When Au3Mg (Cmcm) is measured, the volume is 16.92 Å³/atom (diffraction). Calculations on tetragonal Au$_{3}$Mg intermetallic (space group I4/mmm, #139) with MS1 yield an average volume per atom of 16.7 Å³ per atom.
As measured, CoFe (Pm-3m) has a volume of 11.66 Å³/atom (diffraction). With MACE-MPA-0 (machine-learned potential), we obtain for orthorhombic CoFe intermetallic (space group Pnma, #62) an average volume per atom of 11.6 Å³ per atom.
Calculations on triclinic vanadium tungsten oxide (V$_{2}$WO$_{8}$) (space group P1, #1) (P1 order with 75% unlike pairs) with PET-OMat-S (machine-learned potential) yield an average volume per atom of 13.3 Å³ per atom.
With DFT-r2SCAN, we obtain for tetragonal NbPt$_{6}$Zn intermetallic (space group P4/mmm, #123) an average volume per atom of 15.2 Å³ per atom.
Calculations on PdPtSi2 (space group P4mm) (-0.5% uniaxial strain along [100]) with SOGGA yield an average volume per atom of 13.9 Å³ per atom.
With PET-OMat-S (machine-learned potential), we obtain for monoclinic Sr$_{2}$RuCuZn$_{6}$ intermetallic (space group C2/m, #12) (+1% biaxial strain in the (001) plane) an average volume per atom of 21.4 Å³ per atom.
Experimentally, unstrained TiSe2 (P-3m1) has a volume of 21.80 Å³/atom (diffraction). With rev-vdW-DF2, we obtain for 1T-TiSe2 (space group P-3m1) (-0.75% uniaxial strain along [1-100]) an average volume per atom of 21.3 Å³ per atom.
Calculations on LaSc2Si4 (space group Immm) (-0.5% biaxial strain in the (001) plane) with DFT-r2SCAN yield an average volume per atom of 19.5 Å³ per atom.